{"compound": "Sr2CoFeO6", "space_group": "P4/mmm", "method": "r2SCAN+U", "maximum local magnetic moment [Bohr magnetons]": 3.55, "saturation magnetization [T]": 0.00, "magnitude of the spin polarization at the Fermi level [%]": 0.0, "energy gain of the FM state over the most stable alternative spin configuration [meV per magnetic atom]": -4, "experimental value": "SrFe0.5Co0.5O3 (alloy, Pm-3m): saturation moment per atom 0.604 μB"}
{"compound": "PdPtF6", "space_group": "R-3", "method": "r2SCAN", "maximum local magnetic moment [Bohr magnetons]": 1.39, "saturation magnetization [T]": 0.22, "energy gain of the FM state over the most stable alternative spin configuration [meV per magnetic atom]": 5, "experimental value": "saturation moment per atom 0.212 μB (LiSbF6 type, 4.2 K, magnetization vs 1/H)"}
{"compound": "BaFe2Al9", "space_group": "P6/mmm", "method": "r2SCAN", "maximum local magnetic moment [Bohr magnetons]": 1.19, "saturation magnetization [T]": 0.00, "magnitude of the spin polarization at the Fermi level [%]": 0.0, "energy gain of the FM state over the most stable alternative spin configuration [meV per magnetic atom]": -29}
{"compound": "Ca2ScHfSb2", "space_group": "P-4m2", "method": "r2SCAN", "remark": "the magnetic order is undecided", "maximum local magnetic moment [Bohr magnetons]": 0.53, "saturation magnetization [T]": 0.00, "magnitude of the spin polarization at the Fermi level [%]": 0.0, "energy gain of the FM state over the most stable alternative spin configuration [meV per magnetic atom]": -2}
{"compound": "TlGdO2", "space_group": "R-3m", "method": "r2SCAN", "maximum local magnetic moment [Bohr magnetons]": 6.86, "saturation magnetization [T]": 0.00, "energy gain of the FM state over the most stable alternative spin configuration [meV per magnetic atom]": -5}
{"compound": "PuRhBi", "space_group": "F-43m", "method": "r2SCAN", "remark": "the magnetic order is undecided", "maximum local magnetic moment [Bohr magnetons]": 4.64, "saturation magnetization [T]": 0.00, "magnitude of the spin polarization at the Fermi level [%]": 0.0, "energy gain of the FM state over the most stable alternative spin configuration [meV per magnetic atom]": -1}
{"compound": "Ti5Te2S2", "space_group": "C2/m", "method": "r2SCAN+rVV10", "maximum local magnetic moment [Bohr magnetons]": 0.66, "saturation magnetization [T]": 0.00, "magnitude of the spin polarization at the Fermi level [%]": 0.0, "energy gain of the FM state over the most stable alternative spin configuration [meV per magnetic atom]": -24}
{"compound": "CeRh2Si2", "space_group": "I4/mmm", "method": "PBE", "maximum local magnetic moment [Bohr magnetons]": 0.52, "saturation magnetization [T]": 0.08, "magnitude of the spin polarization at the Fermi level [%]": 37, "energy gain of the FM state over the most stable alternative spin configuration [meV per magnetic atom]": 6, "experimental value": "ordered moment 1.4 μB (tetragonal, for Ce, quoted from earlier experiment)"}